Calculated properties

| Crystal | Space group | Case | Method | Remark | Result | observed |
|---|---|---|---|---|---|---|
| BeSiAs2 | Pmc2_1 | gap: HSE06, wavelength: 589, thickness: 500 | DFT-r2SCAN | - | calculated Kane parameter Ep for the transition across the lowest direct bandgap 1.60 eV | - |
| HF/TFA (280 °C, 3000 Pa) | - | - | B3LYP-D3(BJ) | the pressure is the additive's, beside 1,000 Pa of HF | energy of the helper-mediated transition state (TS) on nitride -0.45 eV; saddle point energy for additive-assisted oxide etching 0.26 eV | - |
| BiCl3 | P-3 | - | HSE06+D3 | - | calculated VBM–CBM gap 4.66 eV | - |
| CuYCaI6(10-12) slab | P312 | - | r²SCAN+rVV10 | perhaps lowered by a distortion | γ_surf 0.16 J/m² | - |
| Al4GeAs2I2 | I-4m2 | - | r²SCAN+rVV10 | - | average volume per atom 27.7 A^3/atom | - |
| Mo3Ge4Si2 | Pnma | H interstitial defect (H_i) | DFT-r2SCAN | - | binding energy of a single interstitial H atom -0.80 eV | - |
| BaNH | Pnma | - | r²SCAN+rVV10 | - | E_form -0.78 eV atom⁻¹ | BaNH (Fm-3m): formation enthalpy = -53.8 kcal/mol (298 K) |
| H in Rh with 10000 ppm In at 141 °C and +1.2 GPa | - | - | PBE with harmonic solubility and trapping | positive pressure is hydrostatic tension | log10(KS,app [mol/(m³ Pa^½)]) -2.75 | - |
| AuZr4N2 | I4/mmm | - | DFT-r2SCAN | - | surface energy for the energetically favored orientation and termination 1.18 J/m²; work function Φ for the most stable facet and termination 1.91 eV | - |
| Zr2Hf(310) slab | C2/m | - | DFT-r2SCAN | - | γ_surf 1.81 J/m² | - |
| RhTcTa2As2(11-1) slab | P2_1/m | - | PET-MAD, on structures that it relaxed and DFT didn't | on (11−1), nearest to Ta and Tc | MLIP energy of adjacent coadsorbed N2 fragments (MLIP-relaxed structures) -0.86 eV | - |
| Si with 35% Ge, doped with 10^19.5 cm⁻³ Ga, grown at 900 °C | - | - | VASP (PBEsol with hybrid band edges) | - | base-10 logarithm of the hole concentration per cm³ 19.50; log10 of the solubility limit in cm⁻³ 20.02; thermodynamic supersaturation -0.253 eV | - |
| CuSrLiSe2 | Pnma | - | r²SCAN+rVV10 | - | total magnetic moment per atom 0.00 μB/atom | - |
| KNdTe2 | R-3m | - | r²SCAN+rVV10 | - | average volume per atom 37.0 A^3/atom | volume = 36.97 Å³/atom (diffraction) |
| BiNbTa2 | I4/mmm | - | r²SCAN+rVV10 | - | total magnetic moment per atom 0.00 μB/atom | - |
| InAlI4 | I-4 | (100) surface, atoms: as cut | HSE06, with the vacuum from r²SCAN+rVV10 | - | ionisation potential at the HSE06 level 6.81 eV; HSE06 electron affinity 3.13 eV | - |
| Ge(100) with CH3SH adsorbed at a Ge–Ge surface dimer | - | - | Serenity (CCSD(T)-in-PBE projector embedding) | - | BE of the undissociated molecule 0.912 eV; hydrogen transfer barrier ΔE‡ 0.221 eV; binding energy for dissociative adsorption 2.63 eV; energy gain from molecular to dissociative adsorption 1.71 eV | - |
| WOsSiB | Cmcm | - | DFT-r2SCAN | - | maximum magnetic moment on an individual atom 0.31 μ_B; magnetisation μ0M 0.00 T; spin polarization ratio at the Fermi energy (absolute value) 0.0 %; energy by which FM order is favored over the best competing order -5 meV per magnetic atom | - |
| HfMoGe | Pnma | (102) surface | DFT-r2SCAN | - | γ_surf 2.42 J/m² | - |
| Os2CeB2 | I4/mmm | - | DFT-r2SCAN | - | average volume per atom 15.3 A^3/atom | - |
| Pa3Ta | Pm-3m | - | DFT-PBE | - | E_form 0.22 eV atom⁻¹ | - |
| 0.5% tensile-strained H/Si4Ge1Si1/H film with an electron doping level of 4×10¹² cm⁻² | - | - | Our DFT code (LDA, charged gate) | - | bandgap Stark shift -168 meV | - |
| RuFeTiSi | F-43m | - | TASK | - | calculated TASK lowest direct band gap minus fundamental band gap 0.05 eV | - |
| BiZrLa | I4/mmm | - | r²SCAN+rVV10 | - | E_form -0.74 eV atom⁻¹ | - |